First-principles data

## MnSiN2 (Pna21), +0.5% biaxial strain in the (010) plane
r²SCAN results
V/N: 10.8 Å³ per atom
experiment: unstrained MnSiN2 (Pna21): volume = 10.89 Å³/atom (diffraction)

## AsGaInP (P3m1), (0001) biaxial strain, ε = +2.4%
GFN1-xTB (tight binding) results
V/N: 25.2 Å³ per atom

## demicheleite-(Br) (BiSBr) (Pnma), -3% biaxial strain in the (100) plane
PBE+D3(BJ) results
V/N: 25.9 Å³ per atom
experiment: unstrained BiSBr (Pnma): volume = 26.00 Å³/atom (diffraction)

## double perovskite Ba₂NbO₆Sc
GGA-PBEsol results
V/N: 13.8 Å³ per atom

## Li2FeCrF7 (Imm2)
PBE+U results
V/N: 12.8 Å³ per atom

## C₈NbSi₇ (Cm)
GGA-PBEsol results
V/N: 10.8 Å³ per atom

## NbAs (I41md)
r²SCAN results
V/N: 17.6 Å³ per atom
experiment: volume = 17.39 Å³/atom (diffraction)

## MgO₆V₂ (C2/m)
SevenNet-0 (machine-learned potential) results
V/N: 14.0 Å³ per atom
experiment: volume = 11.28 Å³/atom (diffraction)

## ordered Sn₀.₂₅Ge₀.₇₅ (P4̄m2)
LAK results
V/N: 27.5 Å³ per atom

## Ge₃N₈Zr₃ (P6̄)
r²SCAN results
V/N: 14.8 Å³ per atom

## ordered Ga₀.₅In₀.₅N (P4/mmm), under 3 GPa pressure
GGA-PBE results
V/N: 11.4 Å³ per atom

## BaHfGe2Cl (Cc), -2.4% uniaxial strain along [100]
GGA-PBE results
V/N: 27.2 Å³ per atom

## Sb2STe2 (P3m1)
PET-MAD-S 1.6+D3(BJ) (machine-learned potential) results
V/N: 29.6 Å³ per atom

## CoNiSn₈ (C222)
GGA-PBEsol results
V/N: 21.9 Å³ per atom

## R-Nb₂O₅
PBE+D3(BJ) results
V/N: 14.0 Å³ per atom
experiment: volume = 14.64 Å³/atom (diffraction)

## BaHf₂O₆Sr (P4/mmm), +2.4% uniaxial strain parallel to [001]
GGA-PBEsol results
V/N: 14.3 Å³ per atom